{"formula": "monoclinic BaCaFe4O7", "sg": "Cc", "xc": "r2SCAN+U", "average volume per atom [Å^3/atom]": 14.0}
{"formula": "rhombohedral Ni3Ir2 (01-18) surface", "sg": "R-3m", "xc": "r²SCAN", "surface energy σ [J/m^2]": 2.40}
{"formula": "BaMg2Al2N4", "sg": "Cm", "xc": "r²SCAN", "modulus of rigidity (G) [GPa]": 94, "elastic modulus [GPa]": 230}
{"formula": "orthorhombic Bi6Cr2O15", "sg": "Ccc2", "xc": "HSE06", "calculated VBM–CBM gap [eV]": 3.67}
{"formula": "rhombohedral Dy3Ir7B2 (10-11) surface", "sg": "R-3m", "xc": "r²SCAN", "surface energy σ [J/m^2]": 2.19}
{"formula": "orthorhombic Ta2SbO6F", "sg": "Imma", "case": "start: HSE06", "xc": "G0W0@HSE06", "lowest direct QP gap from one-shot GW starting from HSE06 [eV]": 4.15, "difference between the lowest direct and fundamental band gaps (E_dir − E_g) from G₀W₀ on top of HSE06 [eV]": 0.04}
{"formula": "SrTi2Nb2O6", "sg": "P4/mmm", "xc": "r²SCAN", "total magnetic moment per atom [Bohr magnetons per atom]": 0.00}
{"formula": "cubic Cd2TiO4", "sg": "Fd-3m", "xc": "r²SCAN", "modulus of rigidity (G) [GPa]": 49, "elastic modulus [GPa]": 133}
{"formula": "MgZnSi2P4", "sg": "I-4", "xc": "HSE06", "ΔH_f [eV atom⁻¹]": -0.43}
{"formula": "Na2GaH5", "sg": "I41/amd", "xc": "the RPA on a reaction (on r2SCAN's orbitals, with some energies from r2SCAN+rVV10)", "remark": "from its rivals", "average H2 desorption energy for complete release (RPA) [eV per molecule]": 0.52}
{"formula": "c-boron arsenide (110) surface", "xc": "PBEsol", "E_vac − E_VBM [eV]": 5.10}
{"formula": "NaBaBO3", "sg": "C2/m", "xc": "HSE06", "calculated VBM–CBM gap [eV]": 5.62}
{"formula": "hexagonal Cs3OBr (21-30) surface", "sg": "P63/mmc", "xc": "r2SCAN+rVV10", "remark": "perhaps lowered by a distortion", "surface energy σ [J/m^2]": 0.20}
{"formula": "brownmillerite-type Sr2In2O5 (010) surface", "xc": "r²SCAN", "E_vac − E_VBM [eV]": 5.71}
{"formula": "Y4NiMn3O12", "sg": "P-1", "xc": "r²SCAN", "ΔH_f [eV atom⁻¹]": -2.94}
{"formula": "orthorhombic NaGdTi2O6 (100) surface", "sg": "Pmn21", "xc": "r²SCAN", "surface energy σ [J/m^2]": 1.26}
{"formula": "monoclinic Ba2LaRuO6", "sg": "C2/m", "xc": "HSE06", "calculated VBM–CBM gap [eV]": 2.42}
{"formula": "hexagonal La2PtGe3", "sg": "P6/mmm", "xc": "r²SCAN", "ΔH_f [eV atom⁻¹]": -1.06}
{"formula": "tetragonal LaNi2P2", "sg": "I4/mmm", "xc": "r²SCAN", "total magnetic moment per atom [Bohr magnetons per atom]": 0.00}
{"formula": "Ba4Nd2Cu6O13", "sg": "Pmmm", "xc": "r²SCAN", "remark": "4f moments left out", "maximum local magnetic moment [μB]": 0.49, "magnetic polarization J [T]": 0.00, "magnitude of the spin polarization at the Fermi level [%]": 0.00, "energy of the lowest non-ferromagnetic order relative to the ferromagnetic state [meV per magnetic atom]": -46}
{"formula": "orthorhombic Ca3VN3", "sg": "Cmcm", "xc": "HSE06", "calculated VBM–CBM gap [eV]": 1.88}
{"formula": "CuMo2O7", "sg": "P2/c", "xc": "r2SCAN+U+rVV10", "average volume per atom [Å^3/atom]": 14.8}
{"formula": "orthorhombic Ce3OsSi", "sg": "Fmmm", "xc": "r²SCAN", "modulus of rigidity (G) [GPa]": 30, "elastic modulus [GPa]": 81}
{"formula": "cristobalite-type boron phosphate", "sg": "I-4", "xc": "AFQMC on cohesion (with the RPA's size correction)", "auxiliary-field QMC cohesive energy E_coh [eV atom⁻¹]": 5.92, "relative correlation contribution to the cohesive energy [%]": 33}
{"formula": "rhombohedral CoNi", "sg": "R-3m", "case": "u: 7.7, double counting: fixed, bands: pbesol, kelvin: 600", "xc": "PBEsol+DMFT at 600 K with U = 7.7 eV and a fixed double counting, paramagnetic", "paramagnetic DMFT band gap [eV]": 0.0, "mass renormalisation factor within DMFT": 2.36, "Sommerfeld coefficient γ per formula unit from DMFT [mJ/(mol K²)]": 36.9, "largest persistent on-site moment along one axis in the paramagnetic DMFT solution [μB]": 0.97, "largest unscreened (instantaneous) local moment along one axis within DMFT [μB]": 1.67}
{"formula": "MnNb2O6", "sg": "Pbcn", "case": "double counting: fixed, bands: r2scan, kelvin: 600", "xc": "r2SCAN+DMFT at 600 K with a fixed double counting, paramagnetic", "paramagnetic DMFT band gap [eV]": 2.86, "largest persistent on-site moment along one axis in the paramagnetic DMFT solution [μB]": 4.76, "largest unscreened (instantaneous) local moment along one axis within DMFT [μB]": 4.79}
{"formula": "monoclinic potassium pertechnetate", "sg": "P21/c", "xc": "r2SCAN+rVV10", "average volume per atom [Å^3/atom]": 17.2, "lab value": "KTcO4 (I41/a): volume 16.99 Å³/atom (diffraction)"}
{"formula": "Hf2ZrN4", "sg": "I-42d", "xc": "HSE06", "calculated VBM–CBM gap [eV]": 1.77}
{"formula": "monoclinic nickel diphosphide", "sg": "C2/c", "xc": "HSE06", "calculated VBM–CBM gap [eV]": 1.08, "lab value": "optical gap 0.73 eV (300 K, direct)"}
{"formula": "CrB-type manganese monoboride", "xc": "r²SCAN", "total magnetic moment per atom [Bohr magnetons per atom]": 1.04, "lab value": "saturation moment per atom 0.77 μB (10 K, vibrating-sample magnetometry)"}
{"formula": "monoclinic Sr6Y2Al4O15", "sg": "P2/c", "xc": "DD-r2SCANH with spin-orbit coupling", "calculated VBM–CBM gap [eV]": 7.42}
{"formula": "TaNiSi", "sg": "Pnma", "xc": "r²SCAN", "ΔH_f [eV atom⁻¹]": -0.71}